Computed values

Formula; Symmetry; Theory; Remark; Result; measured
UAsTe; P4/nmm; DFT (PBEsol); -; magnetic moment 0.75 μB per atom; UAsTe (I4/mmm): saturation moment per atom 0.43 μB (magnetization)
Cd6SnSiNF; F-43m; PET-MAD-S 1.6 (machine-learned potential); -; lowest optical phonon at the zone centre (negative if imaginary) -76.31 cm⁻¹; -
Hg7Al; Fm-3m; DFT (r2SCAN); -; calculated band gap 0.00 eV; -
Li2HgBr4; Ama2; mBEEF; doubtful: it includes the strain energy of another functional's geometry; energy relative to the I-42m order 15.78 meV/atom; -